TiNbRu3Ga (space group Amm2), +3% uniaxial strain along [001], other dimensions held / rev-vdW-DF2 / DOS within ~0.2 eV of E_F: 0.208 states/eV per atom
Pb₄SnSe₂Te₃ (space group R3m) / PBEsol (remark: without LO-TO splitting) / highest optical phonon frequency at Γ: 139 cm⁻¹
Sc₆Cr₂InS₃ (space group C2/m) / r²SCAN (remark: not the ground state) / formation energy: -1.0 eV atom⁻¹
H (space group Pa3̄) / rVV10 (remark: without LO-TO splitting) / highest optical phonon frequency at Γ: 4333 cm⁻¹ [lab value: H2 (P63/mmc): highest zone-centre phonon = 4150 cm⁻¹ (coherent Raman spectroscopy of the Q1(0) vibron)]